DFT results

cubic CsPbCl3 [Pm-3m], on the r2SCAN+rVV10 structure | HISS | calculated least direct gap: 2.91 eV
cubic aluminum antimonide | PBE (remark: without LO-TO splitting) | highest zone-center phonon frequency: 304 cm-1; vs measured: highest zone-centre phonon 319 cm⁻¹ (infrared reststrahlen reflectivity)
chalcopyrite zinc tin arsenide [I-42d] | rVV10 | elastic constant C33: 78.7 GPa | elastic constant C44: 37.9 GPa | elastic constant C66: 38.1 GPa
YIG garnet | B3LYP | formation energy: -2.6 eV/atom; vs measured: formation enthalpy -4980 kJ/mol (cubic garnet, powder, 298 K, oxide melt drop solution calorimetry)